According to r2SCAN+rVV10, a neutral Sn-on-Mg antisite in MgSn3O4 (I4mm) (32-atom cell) has a computed widest gap near the Fermi level of 1.211 eV and a computed gap between filled and empty levels of 1.211 eV.

At the DFT (r2SCAN) level, Sn substituting for Ga (site 1 of 3) in Ga3AlO6 (R3) (1 in 12) shows a computed widest gap near the Fermi level of 3.527 eV and a computed gap between filled and empty levels of 0.000 eV. When Al0.5Ga1.5O3 (alloy, monoclinic beta, C2/m) is measured, the band gap is 5.15 eV (film, XPS energy loss onset).